{"formula": "WMoGeSi3", "sg": "P4mm", "case": "(110) surface, 9.1 Å film", "xc": "PW91", "work function [eV]": 4.20}
{"formula": "Mg4SnSi3N8", "sg": "P3m1", "xc": "HSE06+D3(BJ)-ATM", "remark": "doubtful: it includes the strain energy of another functional's geometry", "energy of mixing from MgSiN2 and MgSnN2 in the P3m1 structure [meV/atom]": -5.966}
{"formula": "Co-Cu-Al compound CoCuAl", "sg": "I4mm", "case": "(110) surface plane, t_film = 10.0 Å", "xc": "DFT-LDA", "density of states within about 0.2 eV of the Fermi level [states/eV per atom]": 0.771}
{"formula": "lithium aluminum tantalum oxide Li4AlTaO6", "sg": "Amm2", "case": "neutral Li-site vacancy (VLi) (5-fold site), 36-atom simulation cell", "xc": "DFT (PBE)", "net spin moment of the cell [μB]": 1, "largest spin moment on one atom [μB]": 0.230}
{"formula": "cobalt nickel platinum silicide CoNiPtSi6", "sg": "Imm2", "xc": "DFT (PBE)", "remark": "doubtful: it includes the strain energy of another functional's geometry", "energy of formation [eV per atom]": -0.43}
{"formula": "bcc elemental iron(111) surface", "sg": "Im-3m", "case": "t_film = 7.2 Å", "experiment": "work function 4.81 eV (bcc, single crystal, (111) face, photoemission)", "xc": "DFT (PBEsol)", "work function [eV]": 4.12}
{"formula": "fluorite-type cobalt disilicide(111) surface", "sg": "Fm-3m", "case": "t_film = 12.3 Å", "xc": "AM05", "remark": "doubtful: it includes the strain energy of another functional's geometry", "surface energy [J/m²]": 1.71}
{"formula": "ahrensite (iron(II) orthosilicate)", "experiment": "a = 8.235 Å (spinel)", "xc": "DFT (PBE)", "lattice constant a [Å]": 8.253}
{"formula": "ordered AlSe0.75S0.25", "sg": "P3m1", "case": "Zn-on-Al substitution (ZnAl) (site 2 of 4), 1 in every 16 substituted", "xc": "PBE0", "calculated gap between filled and empty levels [eV]": 0.000}
{"formula": "thorium oxide selenide", "sg": "P4/nmm", "experiment": "band gap 1.65 eV (single crystal, single-crystal optical absorption)", "xc": "HSE03", "calculated band gap [eV]": 1.43}
{"formula": "yttrium scandium indium nitride Y2ScInN4", "sg": "R3m", "case": "ε_biaxial = -3.6%, strain plane (0001)", "xc": "DFT (PBE)", "lattice constant a [Å]": 3.265, "lattice constant c [Å]": 33.22}
{"formula": "TiNbCN(11-20) surface", "sg": "R3m", "case": "t_film = 9.2 Å", "xc": "SevenNet-0 (machine-learned potential)", "surface energy [J/m²]": 2.39}
{"formula": "K2O6BrCl", "sg": "R3m", "case": "neutral K-site vacancy (VK) (site 1 of 2), 70-atom simulation cell", "xc": "DFT (PBEsol)", "remark": "doubtful: the moment doesn't fit the electron count, so bands are partly filled on this k-mesh", "net spin moment of the cell [μB]": 0.614, "largest spin moment on one atom [μB]": 0.014}
{"formula": "WPtPd", "sg": "Imm2", "case": "(100) surface, 5.5 Å film", "xc": "r2SCAN meta-GGA", "density of states within about 0.2 eV of the Fermi level [states/eV per atom]": 0.471}
{"formula": "mercury(II) sulfate(100) surface", "sg": "Pmn21", "case": "t_film = 9.8 Å", "xc": "DFT-LDA", "electron affinity [eV]": 6.44}
{"formula": "orthorhombic perovskite strontium zirconium trioxide", "sg": "Pnma", "experiment": "a = 5.821, b = 8.208, c = 5.801 Å (orthorhombic perovskite, Pnma setting, powder XRD, on the paper's own axes), density 5.48 g/cm³", "xc": "DFT (PBE)", "lattice constant a [Å]": 5.882, "lattice constant b [Å]": 8.264, "lattice constant c [Å]": 5.830, "density [g/cm³]": 5.317, "mean distance to the nearest neighbour [Å]": 2.199, "mean distance from Sr to its 8 nearest neighbours [Å]": 2.731}